Computed values

According to r²SCAN, TiV2O7 in C2/m has a volume of 19.0 Å³/atom. At the r²SCAN+rVV10 level, tetragonal NaKO in P4/nmm, #129 shows a bulk modulus of 45 GPa. According to r²SCAN, orthorhombic FeScSi in Pnma, #62 has a shear modulus of 73 GPa and a Young's modulus of 179 GPa. According to r²SCAN+rVV10, orthorhombic caesium metaphosphate in P212121, #19 has a density of 3.90 g/cm³, an energy above competing phases of -89 meV/atom and a cohesive energy of 5.07 eV/atom. At the r²SCAN level, Li4IrO5 in P-1 shows a net moment of 0.00 μB/atom. At the r²SCAN level, orthorhombic AuLaO3 in Pbcm, #57 shows an energy to give off O2 of 1.47 eV per molecule and a mass that the first step gives off as O2 of 4.2 %. According to G0W0 with the Bethe-Salpeter equation (from r²SCAN), Cs2PbO3 in Cmcm has a calculated optical gap by G0W0 and the Bethe-Salpeter equation of 2.66 eV, an energy of the lowest direct exciton by G0W0 and the Bethe-Salpeter equation of 2.72 eV and a calculated binding energy of the exciton that the optical gap counts of 0.77 eV. At the r²SCAN+rVV10 level, Cs2Ag3TlP2 in R3m shows a shear modulus of 3.9 GPa and a Young's modulus of 11.3 GPa. According to r²SCANh, orthorhombic indium orthotantalate in Pnc2, #30 has an energy of formation of -2.62 eV/atom. At the r²SCAN+U level, trigonal MoHgLiF6 in P-31c, #163 shows a density of 5.77 g/cm³ and an energy above competing phases of 65 meV/atom. At the HSE level, orthorhombic HfTl2O2F2 in Cmmm, #65 shows a calculated least direct gap of 3.95 eV, a density of 8.01 g/cm³ and an energy above competing phases of 45 meV/atom. At the HSE level, rhombohedral PrKO2 in R-3m, #166 shows an energy of formation of -2.61 eV/atom. According to r²SCAN+U, Ruddlesden–Popper FeSr2O3F has a density of 5.04 g/cm³ and an energy above competing phases of 3 meV/atom. According to r²SCAN, CaBeO2 in P21/c has a volume of 10.4 Å³/atom. At the r²SCAN level, tetragonal YB2C2 in P4/mbm, #127 shows a net moment of 0.00 μB/atom. According to r²SCAN, tetragonal SnTlHg4Sr2 in P4/mmm, #123 has a volume of 27.4 Å³/atom. Measurements on TiNi (B2, Pm-3m) find a bulk modulus of 140 GPa. According to GGA-PBE, base-centered orthorhombic (BCO) nickel titanium has a bulk modulus of 154 GPa. In the lab, Ca2NiWO6 (P21/c) shows a volume of 11.50 Å³/atom (diffraction). At the r²SCAN level, Ca2NiWO6 in P21/c shows a volume of 11.4 Å³/atom. According to r²SCAN, monoclinic Ga3FeO6 in Pm, #6 has a largest atomic moment of 3.83 μB, a magnetisation of 0.00 T and a lead of parallel spins over the best other order of -162 meV per magnetic atom. At the r²SCAN+rVV10 level, monoclinic TcMo2O8 in C2/m, #12 shows a net moment of 0.00 μB/atom. According to r²SCAN+D4, monoclinic SiOCl2 in C2/m, #12 has a density of 1.92 g/cm³ and an energy above competing phases of 197 meV/atom. According to r²SCAN, tetragonal sodium orthostannate in P-421c, #114 has an energy of formation of -1.68 eV/atom. At the PBE linear response, Monte Carlo level, tetragonal PdCoK2F6 in P4/m, #83 (transition: Néel) shows a Néel temperature by linear response of 508 K. At the r²SCAN+rVV10 level, rhombohedral PtHgCl6 in R-3, #148 shows a volume of 22.9 Å³/atom.